Computed values

| Compound | Symmetry | Case | Theory | Result | lab value |
|---|---|---|---|---|---|
| trigonal GeSbSe | P-3m1 | - | rev-vdW-DF2 | energy of formation -0.11 eV per atom | - |
| monoclinic CsNa3Ga4Sb16 | P2_1/m | - | r2SCAN+rVV10 | volume 31.5 Å³ per atom | - |
| La2NbCo3Be12 | P6/mmm | - | r²SCAN | largest atomic moment 1.26 μB; magnetisation 0.00 T; size of the spin polarisation at Fermi level 0.00 %; lead of parallel spins over the best other order -44 meV per magnetic atom | - |
| tetragonal ZrNb2C3 | I4/mmm | - | PBEsol with the coupling to phonons | Sommerfeld coefficient γ 8.11 mJ/(mol K²) | - |
| monoclinic tantalum(IV) telluride | C2/m | - | optB88-vdW | net moment 0.00 μB per atom | - |
| Cu2GaAlO4 | P-3m1 | - | r²SCAN | static permittivity 9.4 | - |
| cubic LuSc3Se4 | Pm-3m | - | r²SCAN | volume 20.9 Å³ per atom | - |
| orthorhombic Zn2BeSi3N6 | Pna2_1 | - | HSE06 | energy of formation -0.99 eV per atom | - |
| RbAg2Au3 | Cmmm | (010) surface | r²SCAN | surface energy 0.66 J/m² | - |
| orthorhombic KBeP | Pnma | temperature: 300 | Boltzmann equation in PET-MAD, on a structure that the potential relaxed and DFT didn't | share of the lattice thermal conductivity that is tunnelling between modes at 300 K by the Boltzmann equation in a learned potential 4.00 %; share of the heat-carrying phonons' scattering that is by four-phonon collisions at 300 K by the Boltzmann equation in a learned potential 21.0 %; free path beyond which half of the heat is carried at 300 K by the Boltzmann equation in a learned potential 8.8 nm; lattice thermal conductivity along a at 300 K by the Boltzmann equation in a learned potential 1.21 W/(m K); lattice thermal conductivity along b at 300 K by the Boltzmann equation in a learned potential 9.98 W/(m K); lattice thermal conductivity along c at 300 K by the Boltzmann equation in a learned potential 1.24 W/(m K) | - |
| orthorhombic CaTiO3 | Pnma | (001) surface | r²SCAN | ionization potential 6.41 eV | - |
| CaGa2O4 | P21/c | - | r²SCAN | volume 13.2 Å³ per atom | volume 13.29 Å³/atom (diffraction) |
| Li2TiO2 | R3m | - | r²SCAN | density 3.64 g/cm³; energy above competing phases 214 meV/atom; cohesive energy 4.84 eV/atom | - |
| Be2GeO4 | Pnma | (021) surface | r²SCAN | surface energy 0.93 J/m² | - |
| rhombohedral AgBiO2 | R-3m | - | HSE06 with spin-orbit coupling | valley splitting of the valence edge in HSE06 0.000 meV; share of Rashba's pattern in the conduction edge's spins in HSE06 0.00 %; share of Rashba's pattern in the valence edge's spins in HSE06 0.00 % | - |
| La3Ac4Po8 | R-3m | - | r2SCAN+rVV10 | bulk modulus 44 GPa | - |
| In2Ga3O6N | P63mc | - | HSE06 | calculated least direct gap 2.43 eV; calculated band gap with spin-orbit coupling 2.42 eV | - |
| alpha-SnS | Pnma | temperature: 600, bands: hse06, doping: 19 | Boltzmann transport with scattering in proportion to the density of states (r2SCAN's bands fitted to HSE06's, with spin-orbit coupling) | Seebeck coefficient with 10¹⁹ electrons per cm³ at 600 K, with scattering in proportion to the density of states -222 μV/K; Seebeck coefficient with 10¹⁹ holes per cm³ at 600 K, with scattering in proportion to the density of states 356 μV/K | - |
| HgSiF6 | Fm-3m | - | HSE06 | complexity factor of the electrons in HSE06 1; electron mass in HSE06, in the lightest direction 0.60 mₑ; electron mass in HSE06, in the heaviest direction 0.60 mₑ; assured complexity factor of the electrons in HSE06 1; assured density-of-states mass of the electrons in HSE06 0.59 mₑ | - |
| hexagonal AgTiS2 | P6_3/mmc | - | r²SCAN | shear modulus 25 GPa; Young's modulus 69 GPa | - |
| monoclinic Zn8Si18O41(BO3)2 | C2 | compare: mixture | LDA | volume in LDA 13.49 Å³ per atom; formation energy in LDA -2.758 eV per atom | - |
| monoclinic HgBe4Te5 | P2_1 | - | HSEsol | calculated band gap 2.24 eV | - |
| triclinic CsW2(NO2)F14 | P-1 | (1-10) slab | r2SCAN+rVV10 | ionization potential 9.43 eV | - |
| rhombohedral Na4CaBi2 | R-3m | - | HSE06+D3 | calculated least direct gap 0.65 eV; density 4.75 g/cm³; energy above competing phases 44 meV/atom | - |
| Ba2CuO3 | Cmcm | - | r2SCAN+U with independent particles and r2SCAN+U's gap | spread of the onset of absorption between polarisations 0.76 eV; electronic permittivity by independent particles 5.38; absorption coefficient at 589 nm 21.17 per μm | - |
| tetragonal Rb4Bi4O11F | P4/mmm | - | r2SCAN+rVV10 | spin polarisation of the current, negative for the minority spin 0.00 %; root-mean-square Fermi velocity 8.05 10⁵ m/s; lowest plasma frequency of any direction 1.38 eV; resistivity times mean free path 61.7 10⁻¹⁶ Ω m²; resistivity times mean free path, along the best axis 47.8 10⁻¹⁶ Ω m²; resistivity times mean free path, along the worst axis 146.1 10⁻¹⁶ Ω m² | - |
| MgNiP2O7 | P21 | - | r2SCAN+U | net moment 0.00 μB per atom | - |
| orthorhombic Nd4Zn12PbSnGe4 | Pmm2 | - | r²SCAN | density 7.58 g/cm³; energy above competing phases 80 meV/atom; states at Fermi level 0.27 per eV per atom | - |
| monoclinic SbAsSe3 | C2 | - | r2SCAN+rVV10 | net moment 0.00 μB per atom | - |
| Hf3TiSn4O12 | R-3 | - | r²SCAN | net moment 0.00 μB per atom | - |
| Hf2TiInB4 | P-6m2 | - | PBEsol | density 9.66 g/cm³; energy above competing phases 28 meV/atom; states at Fermi level 0.26 per eV per atom | - |
| orthorhombic Sc4MgB6 | Cmmm | - | r²SCAN | density 3.30 g/cm³; energy above competing phases 42 meV/atom; cohesive energy 5.70 eV/atom; states at Fermi level 0.40 per eV per atom | - |